1. orthorhombic InGaN2 (Amm2, No. 38), Zn_In center (site 2 of 3), 1 in 8: HSE06 theoretical widest gap near the Fermi level 1.294 eV, theoretical gap between filled and empty levels 0.000 eV [measured: In0.5Ga0.5N (alloy, wurtzite, P63mc): band gap 1.75 eV (film, 295 K, optical absorption)]
2. cubic barium zirconate (Pm-3m, No. 221), Co_Zr center, 1 in 8: HSE06 (remark: doubtful) theoretical widest gap near the Fermi level 1.677 eV, theoretical gap between filled and empty levels 1.677 eV, net spin moment of the cell 5 μB, largest spin moment on one atom 3.434 μB [measured: undoped BaZrO3 (perovskite, Pm-3m): band gap 5.0 eV (powder, optical spectroscopy)]